First-principles data

* (010)-oriented ordered ZrSi0.5Ge0.5 surface (space group P21/m), 7.7 Å thick: DFT-PBEsol density of states N(E) averaged over approximately E_F ± 0.2 eV 0.516 states/eV per atom
* PdNiSi4 (space group R-3m), (11-20) surface, 7.9 Å film: DFT-PBEsol work function Φ 4.7 eV
* (100)-oriented rutile TiO2 surface (space group P42/mnm), 11.6 Å thick: DFT-HSE06 theoretical minimum direct band gap 3.523 eV; vs measured: bulk TiO2 (rutile, P42/mnm): smallest direct gap 3.2 eV
* CsRbGeF6 (space group F-43m): PBE+D3(BJ) compression modulus 18 GPa
* Sb2S3, Cd-on-Sb substitution (CdSb) (5-fold site) in a sheet, 8.33% Cd substitution: DFT-PBE theoretical largest gap near E_F 1.189 eV, theoretical HOMO-LUMO energy gap ΔE_HL 0.000 eV
* CdO, (001) film, about 12 Å thick, with Mg for the outermost Cd: PBE+D3 EA 4.3 eV
* sphalerite (ZnS), (110) surface, 15.1 Å thick: DFT-PBE EA 3.7 eV; vs measured: electron affinity 3.8 eV ((110) face, photoemission ionisation energy minus band gap)
* GaP (space group R-3m), neutral P-on-Ga antisite (PGa), Ga-rich environment, 28 atoms per supercell: PET-MAD-S 1.6+D3(BJ) (machine-learned potential) defect formation enthalpy ΔH_f 3.1 eV